Simulation summary

At the r2SCAN meta-GGA level, MoMnSr2O6 [I4/mmm, no. 139] shows a largest atomic moment of 3.53 μB, a magnetisation of 0.37 T, a size of the spin polarisation at Fermi level of 59 % and a lead of parallel spins over the best other order of 14 meV per magnetic atom. Measurements on MoMnSr2O6 (P21/c) find an ordered moment of 4.17 μB (for Mn, 1.8 K, neutron powder diffraction).

At the r²SCAN+U level, Ca2Ni3F12 [P1] shows a largest atomic moment of 1.75 μB, a magnetisation of 0.00 T and a lead of parallel spins over the best other order of -2 meV per magnetic atom.

According to r2SCAN meta-GGA, LaNiC2 [I41md] has a largest atomic moment of 0.33 μB, a magnetisation of 0.11 T, a size of the spin polarisation at Fermi level of 54 % and a lead of parallel spins over the best other order of 5 meV per magnetic atom.

According to DFT (PBE), Co4Fe [Pnma, no. 62] has a largest atomic moment of 2.53 μB, a magnetisation of 1.87 T, a size of the spin polarisation at Fermi level of 69 % and a lead of parallel spins over the best other order of 43 meV per magnetic atom. In experiments on Fe0.2Co0.8 (alloy), the saturation moment per atom is 1.95 μB.

At the DFT (PBE) level, CuCsCl3 [Pbcn, no. 60] shows a largest atomic moment of 0.51 μB, a magnetisation of 0.00 T and a lead of parallel spins over the best other order of -3 meV per magnetic atom. In experiments on CuCsCl3 (hexagonal, P6122), the ordered moment is 0.58 μB (for Cu, 4.2 K).

According to r²SCAN+rVV10, CrVO4-type TiPO4 has a largest atomic moment of 0.65 μB, a magnetisation of 0.00 T and a lead of parallel spins over the best other order of -49 meV per magnetic atom.

At the r²SCAN+U level, Mn3O2F2 [P-4m2] shows a largest atomic moment of 4.05 μB, a magnetisation of 0.00 T and a lead of parallel spins over the best other order of -120.7 meV per magnetic atom.

At the r²SCAN+U level, Ba2MnRhO6 [P-3m1] shows a largest atomic moment of 2.56 μB, a magnetisation of 0.00 T and a lead of parallel spins over the best other order of -3 meV per magnetic atom.

According to r²SCAN+U, VTiF8 [P4/mmm, no. 123] has a largest atomic moment of 0.76 μB, a magnetisation of 0.00 T and a lead of parallel spins over the best other order of -27.7 meV per magnetic atom.

At the DFT (PBE) level, RbLa2FeTe5 [I4/mcm] shows a largest atomic moment of 3.24 μB, a magnetisation of 0.00 T, a size of the spin polarisation at Fermi level of 0.0 % and a lead of parallel spins over the best other order of -69 meV per magnetic atom.

At the DFT (PBE) level, Heusler SnFeCo2 shows a largest atomic moment of 2.96 μB, a magnetisation of 1.23 T, a size of the spin polarisation at Fermi level of 52 % and a lead of parallel spins over the best other order of 90 meV per magnetic atom. Measurements on SnFeCo2 (Fm-3m) find a saturation moment per atom of 1.295 μB (film, 5 K, magnetometry).

At the r2SCAN meta-GGA level, NaMn2Br6 [C2] shows a largest atomic moment of 4.28 μB, a magnetisation of 0.44 T, a size of the spin polarisation at Fermi level of 100 % and a lead of parallel spins over the best other order of 24 meV per magnetic atom.

According to r2SCAN meta-GGA, CoFeP2 [Pmc21, no. 26] has a largest atomic moment of 0.91 μB and a magnetisation of 0.26 T.

At the DFT (PBE) level, ZnIr2V [Fm-3m, no. 225] shows a largest atomic moment of 0.81 μB, a magnetisation of 0.21 T, a size of the spin polarisation at Fermi level of 90 % and a lead of parallel spins over the best other order of 19 meV per magnetic atom.

At the r2SCAN meta-GGA level, Sr2TiVO6 [P4/mmm] shows a largest atomic moment of 0.78 μB, a magnetisation of 0.00 T, a size of the spin polarisation at Fermi level of 0.0 % and a lead of parallel spins over the best other order of -10 meV per magnetic atom.

According to r²SCAN+U+rVV10, RbNaMn2O4 [Pmn21] has a largest atomic moment of 3.31 μB, a magnetisation of 0.00 T and a lead of parallel spins over the best other order of -54 meV per magnetic atom.

According to r²SCAN+rVV10, MoI3 [P63/mcm, no. 193] has a largest atomic moment of 2.12 μB, a magnetisation of 0.00 T and a lead of parallel spins over the best other order of -178.5 meV per magnetic atom.

At the r2SCAN meta-GGA level, Ac2HfTiO6 [P21/c] shows a largest atomic moment of 1.15 μB, a magnetisation of 0.00 T and a lead of parallel spins over the best other order of -25 meV per magnetic atom.

At the r²SCAN+U level, CrAgF5 [C2/c, no. 15] (remark: the magnetic order is undecided) shows a largest atomic moment of 2.28 μB and a magnetisation of 0.25 T.

According to r2SCAN meta-GGA, AlV2 [I4/mmm, no. 139] has a largest atomic moment of 0.68 μB, a magnetisation of 0.00 T, a size of the spin polarisation at Fermi level of 0.0 % and a lead of parallel spins over the best other order of -2 meV per magnetic atom.

According to r2SCAN meta-GGA, UOF2 [Cmcm] (remark: the magnetic order is undecided) has a largest atomic moment of 1.62 μB, a magnetisation of 0.47 T and a lead of parallel spins over the best other order of 1 meV per magnetic atom.

At the HSE06 hybrid DFT level, Fe2Cs4O3Te2 [P-3m1, no. 164] shows a largest atomic moment of 3.62 μB, a magnetisation of 0.00 T and a lead of parallel spins over the best other order of -319 meV per magnetic atom.

At the r²SCAN+rVV10 level, CuSrGe2O6 [C2/c, no. 15] shows a largest atomic moment of 0.70 μB, a magnetisation of 0.00 T and a lead of parallel spins over the best other order of -7 meV per magnetic atom.

According to DFT (PBE), Al4Mn4C [I4/mmm, no. 139] has a largest atomic moment of 1.54 μB, a magnetisation of 0.73 T, a size of the spin polarisation at Fermi level of 43 % and a lead of parallel spins over the best other order of 0.0 meV per magnetic atom.